Formula  Space group  System  Functional  Remark  Result  observed
In5PAs4  Imm2, #44  +0.75% biaxial strain in the (100) plane  GFN1-xTB (tight binding)  -  V/N 28.0 Å³ per atom  -
La2PtO4  I4/mmm, #139  -  HSE06 hybrid DFT  doubtful: it includes the strain energy of another functional's geometry  E_form -2.37 eV/atom  -
ZrMn2Ga3  P4/mmm  -  GGA-PBEsol  -  theoretical energy band gap 0.00 eV  -
Si2CAs4  Aea2, #41  -  DFT-LDA  -  theoretical energy band gap 0.00 eV  -
Ni8As2P  C2/m, #12  -  HISS  -  theoretical energy band gap 0.00 eV  -
Fe2Co7Pt3  Cm, #8  on the lattice of Fe2Co7Ni3  HSE06 hybrid DFT  -  theoretical energy band gap 0.00 eV  -
CHBr3  P63  at 3 GPa  rVV10  -  V/N 20.0 Å³ per atom  -
Ti8AgPdZn2  I4/mmm, #139  -  r2SCAN meta-GGA  -  cell parameter a 4.232 Å; cell length c 21.82 Å; density ρ 6.185 g/cc; nearest-neighbor distance averaged over all atoms 2.774 Å; shortest Ag nearest-neighbour distance 2.828 Å; longest Ag–neighbour distance in the first coordination sphere 2.993 Å  -
Ca2YS3  P-3m1, #164  -  GGA-PBEsol  -  V/N 21.5 Å³ per atom  -
Fe3Pt12Al  P4/mmm, #123  +2.25% biaxial strain in the (001) plane, other dimensions held  HSE06 hybrid DFT  doubtful  strain energy 23.25 meV atom⁻¹; half-trace of the in-plane stress tensor (compression negative) 10.66 GPa  -
pentavanadium octasulfide  C2/m, #12  +1% biaxial strain in the (100) plane  PBEsol+DMFT  -  largest persistent d-electron local moment in the paramagnet 2.110 Bohr magnetons; max. instantaneous d moment 2.493 Bohr magnetons; quasiparticle mass enhancement 2.419  -
Ru2CuAl2Ga  I4/mmm  -  r2SCAN-L  -  theoretical energy band gap 0.00 eV  -
Nb5Te4  I4/m, #87  +2.25% shear strain between [001] and [100]  GGA-PBEsol  -  electronic density of states near the Fermi level (within about 0.2 eV) 0.586 states/eV per atom; strain energy 2.296 meV atom⁻¹; τ_shear 1.539 GPa  -
CaMn2P2  I4/mmm  spins alternating (100) planes  SOGGA11  -  total magnetic moment per atom 0.00 μ_B/atom  -
Mg4ZrAg5  P4/mmm  +1% biaxial strain in the (110) plane, other dimensions held  SevenNet-0 (machine-learned potential)  -  strain energy 1.670 meV atom⁻¹; half-trace of the in-plane stress tensor (compression negative) 1.374 GPa  -
BaSrZrS4  P21/m, #11  -  GGA-PBEsol  -  E_form -1.85 eV/atom  -
Na2H4InO4I  P4/nmm, #129  -  HSE06 hybrid DFT  -  E_form -1.33 eV/atom  -
Ba2ScS4  I4/mmm, #139  -  SevenNet-l3i5 (machine-learned potential)  -  V/N 28.0 Å³ per atom  -
In2Al4PSb5  Cm  -  r2SCAN meta-GGA  -  V/N 29.7 Å³ per atom  -
Ba2SnIn  Cm  -4.5% uniaxial strain along [100]  r2SCAN meta-GGA  -  cell parameter a 7.974 Å; length of lattice vector b 4.902 Å; cell length c 9.814 Å; density ρ 4.569 g/cc; nearest-neighbor distance averaged over all atoms 3.146 Å; shortest In nearest-neighbour distance 2.871 Å  -
Sc2FeAl4Ge2  I4/mmm, #139  -  HSE06 hybrid DFT  -  electronic density of states near the Fermi level (within about 0.2 eV) 0.336 states/eV per atom  -
HfAl2F8  C2/m, #12  on the lattice of HfGa2F8  r2SCAN meta-GGA  -  Voigt–Reuss–Hill shear modulus 30.30 GPa; modulus of elasticity (Hill average) 74.08 GPa; isotropic Poisson ratio (VRH) 0.223; polycrystalline longitudinal sound velocity 4.502 km/s; transverse elastic wave velocity in the polycrystal 2.689 km/s  -
boron nitride  P-6m2, #187  +1% uniaxial strain along [1-100]  DD-r2SCANH  -  theoretical minimum direct band gap 6.854 eV  BN (hexagonal (h-BN), P63/mmc): smallest direct gap = 6.45 eV (film, doped, 300 K, photocurrent excitation spectroscopy)
UPt  Cmcm, #63  +3.6% biaxial strain in the (001) plane  GGA-PBEsol  -  theoretical energy band gap 0.00 eV  unstrained UPt (phase not stated): band gap = 0 eV (a metal, no gap)